First-principles data

crystal, space group, case, theory, remark, result, lab value
indium sulfide In3S4, C2/m, -, rev-vdW-DF2, -, volume 22.5 Å³ per atom, In3S4 (Fd-3m): volume = 22.02 Å³/atom (diffraction)
In3GaAsSb3, R3m, "Cd_In (next to 3 As and 1 Sb), 1-in-12 replacement", DFT-r2SCAN, -, lattice constant a 4.466 Å; lattice constant c 44.19 Å; mean distance from the doped site to its 4 nearest neighbours 2.713 Å; change in volume per atom -0.459 %, -
intermetallic NbVIr6, P-6m2, -, MACE-MPA-0 (machine-learned potential), -, transverse speed of sound in a polycrystal 3.021 km/s; elastic Debye temperature 410.2 K, -
hafnium zirconium tin selenide Hf2ZrSnSe8, P3m1, "Sb_Se (site 2 of 8), 1-in-24 replacement", r2SCAN+D3(BJ), doubtful, substitution energy 2.72 eV, -
lanthanum palladium platinum silicide La4PdPt3Si4, C2, -, BEEF-vdW, -, density of states within about 0.4 eV of the Fermi level 0.661 states/eV per atom, -
intermetallic Zr2AgZn6(11-20) surface, P6/mmm, 7.6 Å thick, DFT-r2SCAN, -, work function 4.55 eV, -
ScInCr2O8, P-3m1, -, DFT-PBEsol, -, volume 15.8 Å³ per atom, -
MgLaCu2Al, I-4m2, "(100) surface, 8.3 Å film", DFT-PBEsol, -, work function 3.50 eV, -
V8Al, C2/m, -, DFT-PBEsol, -, volume 13.2 Å³ per atom, -
yttrium scandium tin oxide Y2Sc4Sn3O2, I4/mmm, -, DFT-PBEsol, -, bulk modulus 90 GPa, -
Sc8Ge3BiTe4, R-3m, "Si_Ge, 1-in-6 replacement", MGGAC, -, density of states within about 0.4 eV of the Fermi level 0.231 states/eV per atom, -
LaBrI2, -, "S_Br in a sheet, 1-in-8 replacement", HISS, -, theoretical gap between filled and empty levels 2.006 eV; net spin moment of the cell 1 μB; largest spin moment on one atom 0.741 μB, -
magnesium platinum arsenide MgPt5As, P4/mmm, "Si_As, 1-in-4 replacement", DFT-r2SCAN, -, substitution energy -1.09 eV, -
ζ′-Au5Sn, -, "Ga_Au (next to 10 Au and 2 Sn), dopant: Ga, 2.5%", DFT-r2SCAN, -, density of states within about 0.4 eV of the Fermi level 0.247 states/eV per atom, -
calcium chromium selenide CaCr2Se4, P2/m, "Ti_Cr (site 2 of 2), 1-in-8 replacement", PBE0, -, theoretical widest gap near the Fermi level 1.747 eV; theoretical gap between filled and empty levels 1.747 eV; net spin moment of the cell 22 μB; largest spin moment on one atom 3.168 μB, -
Sc6As5Se(010) surface, C2/m, 11.5 Å thick, DFT-PBEsol, -, surface energy 1.60 J/m², -
Mg2HgZnTe4, P3m1, "(11-20) surface, 4.5 Å film", DFT-r2SCAN, -, ionization potential 5.92 eV, -
intermetallic Pd2CuSn, P4/mmm, "Sn_Cu^{×}, 32-atom cell, chemical potentials of the pure elements", DFT-PBEsol, -, defect formation energy 0.96 eV, -
intermetallic ScRu4Sn6(001) surface, I-42m, 4.9 Å thick, SevenNet-l3i5 (machine-learned potential), -, surface energy 1.03 J/m², -
pyrochlore Gd2Sn2O7, -, "Se_O (next to 4 Gd), 1-in-28 replacement", RS-DDH, -, theoretical widest gap near the Fermi level 4.070 eV; theoretical gap between filled and empty levels 4.070 eV; net spin moment of the cell 56 μB; largest spin moment on one atom 6.925 μB, undoped Gd2Sn2O7 (Fd-3m): band gap = 4.9 eV (experimental value quoted from Pei et al.)
Nb3SnS6, P6322, "Ta substituting for Nb (site 2 of 2), 1 in 12", r2SCAN+SOC, -, density of states within about 0.4 eV of the Fermi level 0.323 states/eV per atom, -
In3GaTe2Se2, P3m1, "Bi_Se (site 4 of 4), 1-in-12 replacement", SOGGA, doubtful, net spin moment of the cell 0.332 μB; largest spin moment on one atom 0.046 μB, -
Co6NiSi7, C2/m, "neutral Co vacancy (site 1 of 3), 28-atom cell", DFT-HSE06, -, density of states within about 0.4 eV of the Fermi level 0.152 states/eV per atom; spin polarisation near the Fermi level 7.10 %; net spin moment of the cell 9.046 μB; largest spin moment on one atom 1.181 μB, -
Fr4Mg2SeS3, Cm, -, DFT-PBEsol, -, volume 34.7 Å³ per atom, -
intermetallic Y2RuNi(110) surface, P4/mmm, 7.1 Å thick, DFT-PBEsol, -, mean distance to the nearest neighbour 2.815 Å; distance between the film's outermost nuclei 4.845 Å; shortest distance between two atoms 2.737 Å, -
InSb-IV, Cmcm, "Hf_In (site 1 of 2), 1-in-12 replacement", DFT-PBEsol, -, substitution energy -0.18 eV, -
Y3Zn2Si4, C2/m, "(110) surface, 11.3 Å film", DFT-r2SCAN, -, surface energy 1.32 J/m², -
TeOSe, P21/m, "v_O^{×}, 24-atom cell, chemical potentials of the pure elements", DFT (LDA), doubtful: it includes the strain energy of another functional's geometry, defect formation energy 2.51 eV, -
intermetallic Pd15AuIn4, P4/mmm, "v_In^{×} (site 1 of 2), simulation box of 40 atoms", DFT-r2SCAN, -, density of states within about 0.4 eV of the Fermi level 0.842 states/eV per atom, -
intermetallic Ag12Zn3Ga, P4/mmm, "Zn_Ag^{×} (site 1 of 5), simulation box of 32 atoms", GAM, -, density of states within about 0.4 eV of the Fermi level 0.301 states/eV per atom, -
intermetallic ZnInGa, -, "film with its surfaces parallel to the (001) planes, film thickness ~12 Å, plane indexed on the ordered lattice, Al replacing the outermost Ga atoms", OFR2, doubtful, work function 3.75 eV, -
RhNiCuZn, F-43m, "(110) surface, 8.2 Å film", r2SCAN+rVV10, -, density of states within about 0.2 eV of the Fermi level 0.845 states/eV per atom; spin polarisation near the Fermi level -58.34 %; largest spin moment on one atom 0.720 μB, -